First-principles data

According to MACE-MPA-0 (machine-learned potential), SnGe2SiSe8 (space group P-4) (+1% biaxial strain in the (100) plane) has an average volume per atom of 30.1 Å³ per atom.
According to HSE06, La2ZnMgGe2 (space group #71) has a bulk modulus K of 60 GPa.
At the HSE06 level, AlB2N2As (space group #156) shows a calculated minimum direct energy gap of 0.823 eV.
According to PBEsol, Gd3O2F4 (space group I4/mmm) has an elastic stiffness c13 of 83.67 GPa, an elastic stiffness c33 of 227.0 GPa, an elastic stiffness c44 of 63.18 GPa, a largest local magnetic moment (spin contribution) of 6.681 μB, a Voigt-Reuss-Hill Poisson ratio ν_VRH of 0.248 and a vL (polycrystal) of 4.498 km/s.
At the r²SCAN level, IrCo3 (space group C2/m) shows an average distance from the Co site to its 12 nearest neighbors of 2.570 Å.
According to PBEsol+DMFT, FeNiSb (space group P-62m) (remark: not the ground state) has a largest persistent d-electron local moment in the paramagnet of 1.768 μB, a largest equal-time local magnetic moment of any d shell of 2.295 μB and an effective mass enhancement of 3.987.
According to HSE06, SnSc4AsTe2 (space group #10) (lattice parameters set to Sc4GeAsTe2 values) has a Debye temperature ΘD from the average sound velocity of 345.6 K.
In experiments on Ar (solid, Fm-3m), the electron mass is 0.45 m_e (from Wannier series of methyl iodide impurity, impurity absorption spectra). At the PBEsol+D3(BJ) level, bcc Ar (space group Im-3m) shows an electron effective mass of 0.58 m₀.
At the rev-vdW-DF2 level, TaTi2Se4Te2 (space group P3m1) (on the lattice of TaMo2Se4Te2) shows an electronic DOS in a window of about ±0.2 eV centered on the Fermi energy of 0.720 states/eV per atom.
According to PBEsol, Ni4Co15Fe (space group #123) has an electronic DOS in a window of about ±0.4 eV centered on the Fermi energy of 1.112 states/eV per atom, a near-EF spin polarization of -60.06 % and a largest local magnetic moment (spin contribution) of 2.466 μB.
At the r²SCAN level, Ni2Cu4Al (space group R3m) shows a net spin moment of 0.08 μB/atom.
According to r²SCAN, VW4B6 (space group #65) (lattice parameters set to Ta4VB6 values) has an electronic DOS in a window of about ±0.4 eV centered on the Fermi energy of 0.412 states/eV per atom.
At the rVV10 level, GeCl3F3Si (space group #12) shows an average volume per atom of 22.8 Å³ per atom.
At the PBEsol level, NiCo5MoTa (space group #123) shows a net spin moment of 0.10 μB/atom.
Experimentally, WSe2 (monolayer, P63/mmc) has a hole mass of 0.45 m_e (monolayer, temperature dependence of Shubnikov-de Haas oscillation amplitude). According to LDA, 2H-WSe2 ([1-100]–[11-20] shear strain: +3.38%) has a directional harmonic mean hole mass ⟨1/mh*⟩⁻¹ of 0.835 m₀, an optical transition energy (median) of 4.218 eV, a strain energy Es of 5.949 meV atom⁻¹ and a shearing stress (τ) of 2.893 GPa.
In experiments on HfO2 (P21/c), the volume is 11.53 Å³/atom (diffraction). According to PBEsol, cotunnite HfO2 (space group Pnma) has an average volume per atom of 9.7 Å³ per atom.
At the r²SCAN level, CdAg2GeSSe3 (space group #39) shows an E_form of -0.38 eV per atom.
At the PBEsol level, InGa6P3As4 (space group R3m) shows an E_form of -0.31 eV per atom.
As measured, CoCsCl3 (P63/mmc) has an ordered moment of 3.11 μB (for Co, extrapolated to 0 K, by neutron diffraction, on a single crystal). According to r²SCAN, CoCsCl3 (space group #194) ((0001) biaxial strain, ε = +2.25%) has a largest local magnetic moment (spin contribution) of 2.615 μB, a strain energy Es of 3.280 meV atom⁻¹ and an average in-plane stress (tensile positive) of 0.411 GPa.
According to HSE06+D3, LiCaCl3 (space group Cmc21) has a longest Cl–X distance (X = first-shell neighbor) of 2.762 Å.
At the r²SCAN level, AgSi2Sb2As (space group Cc) shows an average volume per atom of 26.3 Å³ per atom.
According to PET-OMat-S (machine-learned potential), Mg5Cd2S7 (space group #160) has a bulk modulus K of 54 GPa.
At the HSE06 level, ScTe (space group P63/mmc) (-0.75% biaxial strain in the (10-10) plane) shows a calculated bandgap of 0.00 eV.
At the PET-OMat-S+D3(BJ) (machine-learned potential) level, SnZn4Te4Se (space group #8) (remark: without LO-TO splitting) shows a highest optical phonon frequency at Γ of 220 cm^-1.